Calculated properties

crystal, symmetry, case, experiment, functional, remark, ionization potential [eV]
Al3PSb2, Imm2, "(100) surface, 6.3 Å film", -, DFT (PBEsol), -, 5.2
beta-Si3N4, P63/m, "(0001) surface, 4.4 Å film", -, PBE0@PBE, -, 7.1
KCl, -, "(001) film, about 12 Å thick, with Tl for the outermost K", -, DFT-LDA, -, 5.6
diamond cubic silicon(111) slab, -, H-capped slab of thickness 15.8 Å, -, DFT (PBEsol), -, 4.7
antifluorite lithium selenide(110) slab, No. 225, film thickness 8.5 Å, -, DFT (PBE), -, 5.3
AuI (gold(I) iodide), No. 138, "ultrathin sheet, layer count 1", -, DFT-LDA, -, 5.0
In2GaP2As(11-20) slab, No. 156, film thickness 6.2 Å, -, DFT-LDA, -, 5.3
HgZnF4, Cmmm, "(100) surface, 14.0 Å film", -, PBEsol+D3(BJ), -, 7.8
Pb5S4Se(010) slab, No. 12, film thickness 8.6 Å, -, DFT (PBE), -, 4.7
Mo2NbReS8, -, sheet, -, HSEsol, -, 6.4
MgZnO2, R-3m, "(10-10) surface, 4.3 Å film", -, HSE06@PBE, -, 5.5
SnSi3(001) slab, No. 63, H-capped slab of thickness 8.0 Å, -, HSE06@PBE, -, 5.0
Zn5S4Te, I-4m2, "(100) surface, 5.9 Å film", -, DFT (PBEsol), -, 5.0
lonsdaleite (carbon), -, "(10-11) surface plane, H-capped slab of thickness 12.5 Å", -, PBE+D3, -, 3.1
Bi2Sb2S3Te3, -, "neutral Te vacancy (site 1 of 3) in a sheet, 20-atom cell", -, optB88-vdW, doubtful, 5.9
SiSe2, I-42d, "(110) surface, 10.0 Å film", -, PBE+D3, -, 6.0
WMoS4, -, ultrathin sheet, -, hybrid DFT (HSE06), -, 6.3
SnGe2SeTe2(010) slab, No. 156, film thickness 4.2 Å, -, DFT (PBE), -, 4.7
alpha-GeSe, Pnma, "sheet, 1 layer", "GeSe (orthorhombic (GeS-type, Pnma)): ionisation energy 5.47 eV (photoemission)", DFT-LDA, -, 4.8
Hf4PtS8Se2, -, ultrathin sheet, -, DFT (PBE), -, 5.9
HfSiC2(11-20) slab, No. 160, film thickness 8.3 Å, -, DFT (PBE), -, 3.8
K2Au2GeSe4, Fddd, "(010) surface, 14.0 Å film", -, DFT (r2SCAN), -, 5.4
Hg2P3Cl(001) slab, No. 15, film thickness 11.2 Å, -, DFT (PBEsol), -, 5.2
In2SeS, No. 164, "ultrathin sheet, 3 monolayers", -, PBE+D3(BJ), doubtful, 5.9